With PET-OMAD-S+D3(BJ) (machine-learned potential), we obtain for trigonal AlSCl (P3m1) (+1.5% [1-100] uniaxial strain) a strain energy per atom of 1.218 meV per atom and a uniaxial stress (tension positive) of 1.215 GPa.
With HSE06, we obtain for RuSn2 (I4/mcm) (+1.6% biaxial strain in the (100) plane, other dimensions held) (remark: without LO-TO splitting) a maximum zone-center phonon frequency (no LO-TO splitting) of 220 1/cm.
With PBEsol, we obtain for AlN (Fm-3m) (-2% biaxial strain in the (110) plane) (remark: without LO-TO splitting) a maximum zone-center phonon frequency (no LO-TO splitting) of 547 1/cm. As measured, AlN (F-43m) has a highest zone-centre phonon of 646 cm⁻¹ (film, infrared spectroscopic ellipsometry).
With PBEsol, we obtain for triclinic InBi2AsTa4O16 (P1) (remark: doubtful) a conduction-band effective mass of 2.29 m_e.